DFT results

## Ti4 Zn1 in #139, (100) in-plane biaxial strain of -2.4%
HSE06 results
computed band gap E$_g$: 0.00 eV

## CaLaS2 in R-3m, on the lattice of CaYS2
r²SCAN results
DOS within ~0.2 eV of E$_F$: 0.344 states/eV per atom
⟨v$_F$⟩: 6.229 10⁵ m/s
free-carrier plasma energy averaged over all directions: 4.419 eV
in-plane Drude plasma frequency: 4.655 eV
ħω_p,c: 3.903 eV
⟨ρλ⟩ (orientational average): 17.61 10⁻¹⁶ Ω m²

## Ag2 Cd1 S4 Si1 in #31, (010) plane strained biaxially by +2.4%, remaining dimensions unchanged
MACE-MPA-0+D3(BJ) (machine-learned potential) results
E$_{strained}$ − E$_{unstrained}$: 9.439 meV atom⁻¹
mean in-plane stress (negative in compression): 2.762 GPa

## Ge1 O2 in #12
PBEsol results
remark: without LO-TO splitting
maximum zone-center phonon frequency (no LO-TO splitting): 811 cm-1
measured: Ge1 O2 (rutile-type, P42/mnm): highest zone-centre phonon = 873 cm⁻¹ (300 K, micro-Raman spectroscopy)

## As5 B1 Ga4 in #160
r²SCAN results
minimum optical phonon frequency ω$_{min}$ at the Γ point (imaginary modes negative): 49.02 cm-1

## ordered CaTe$_{0.25}$Se$_{0.75}$ in #166
PBEsol results
average electron effective mass: 0.36 m₀

## Zn2Si in Fm-3m
HISS results
Γ-point frequency of the computational cell's topmost phonon branch: 317.2 cm-1

## Al2 Mn3 Zr1 in #123
r²SCAN results
minimum optical phonon frequency ω$_{min}$ at the Γ point (imaginary modes negative): 132.5 cm-1

## C1 Si5 in #187, ε_[1-100] = -2%, uniaxial
PBEsol results
remark: without LO-TO splitting
maximum zone-center phonon frequency (no LO-TO splitting): 717 cm-1

## Co2 Ga2 In1 Mn1 in #139
PBEsol results
DOS within ~0.4 eV of E$_F$: 0.592 states/eV per atom
degree of spin polarisation around E$_F$: -10.97 %
G$_{VRH}$: 68.63 GPa
modulus of elasticity (Hill average): 177.9 GPa
Γ-point frequency of the computational cell's topmost phonon branch: 279.3 cm-1
maximum spin magnetic moment on a single atom: 2.791 μB

## 4H-ZnS, shear strain of +6.75% between the [1-100] and [11-20] directions
MACE-MPA-0+D3(BJ) (machine-learned potential) results
E$_{strained}$ − E$_{unstrained}$: 8.103 meV atom⁻¹
shear component of the stress tensor: 1.981 GPa

## ordered Ge$_{0.2}$Si$_{0.8}$C in #160
PET-OMat-S+D3(BJ) (machine-learned potential) results
atomic volume: 10.6 Å³/atom

## In1 Pd1 Ti6 in #200
PET-OMAD-S (machine-learned potential) results
atomic volume: 16.4 Å³/atom

## TaMoSiC3 in P3m1
HSE06 results
atomic volume: 12.3 Å³/atom

## Cu2 Hg1 La1 Zn1 in #22
HSE06 results
DOS within ~0.4 eV of E$_F$: 0.493 states/eV per atom
formation energy referenced to the I4/mmm phases of LaCu$_2$Zn$_2$ and LaCu$_2$Hg$_2$: 0.453 meV atom⁻¹

## Cu2 Mg1 S2 Se1 in #119
r²SCAN+D3(BJ) results
DOS within ~0.2 eV of E$_F$: 0.569 states/eV per atom